r²SCAN predicts that GeSiS3 (space group P2_1/c, monoclinic) has a static dielectric constant of 9.1.

r²SCAN gives AlTa3 (space group Cmcm, orthorhombic) a √⟨v_F²⟩ of 3.81 10⁵ m/s, an ω_p,a of 2.81 eV, a plasma energy along the b direction of 2.61 eV and a c-axis plasma energy ħω_p of 3.22 eV.

HSE06 predicts that ScBiTe3 (space group R3m, rhombohedral) has a computed bandgap of 1.51 eV.

r²SCAN+rVV10 predicts that K2Cr3Te6 (space group C2/m) (remark: the magnetic order is undecided) has a net magnetization of 0.78 Bohr magnetons per atom.

r²SCAN+rVV10 predicts that Al8BC5 (space group R-3m) has a volume of 11.7 Å³/atom.

PBEsol predicts that YZrN2 (space group R-3m) has a bulk resistivity at room temperature of 12.1 micro-ohm cm.

r²SCAN+rVV10 predicts that HfSe3(0 0 1) surface (space group P2_1/m, monoclinic) has an ionisation energy of 5.58 eV.

r²SCAN gives Ga2NiSc(0 2 1) surface (space group Cmcm, orthorhombic) (no spin) a work function of 3.93 eV.

HSE06+D3 predicts that PbAg2TeSe2 (space group Cmc2_1, orthorhombic) has a volume of 29.2 Å³/atom.

HSE06 predicts that Y4CuTe3 (space group R-3m) has a net magnetization of 0.00 Bohr magnetons per atom.

r²SCAN predicts that Eu3Si6O9N4 (space group P3, trigonal) has an enthalpy of formation of -2.59 eV/atom.

Experiment gives GeSe (Pnma) a volume of 22.57 Å³/atom (diffraction). r²SCAN+rVV10 predicts that GeSe (space group Cmcm, orthorhombic) has a volume of 26.2 Å³/atom.

Meep, on r²SCAN gives GaNbCo2 (space group F-43m, cubic) an ER of the wire-grid polarizer (WGP) at 365 nm of 33.0 dB and a transmission of the wire grid at 365 nm of 66 %.

r²SCAN gives Si3P4 (space group I-42m) a density ρ of 2.60 g/cc, a formation energy with respect to competing phases of 22 meV per atom and a cohesive energy of 4.09 eV/atom.

r²SCAN predicts that Ta8CN7(3 1 1) surface (space group Fm-3m, cubic) (remark: perhaps lowered by a distortion) has a surface formation energy of 1.51 J/m^2.

r²SCAN+U gives Mo2La3O10 (space group P1, triclinic) a Λ_50 (r2SCAN+U phonon BTE, 300 K) of 18.8 nm, a Γ_4ph/Γ_total of heat-carrying phonons at 300 K (r2SCAN+U, BTE) of 5.0 % and a proportion of r2SCAN+U κ_lat remaining with grain-boundary scattering in 50 nm grains at 300 K of 72.6 %.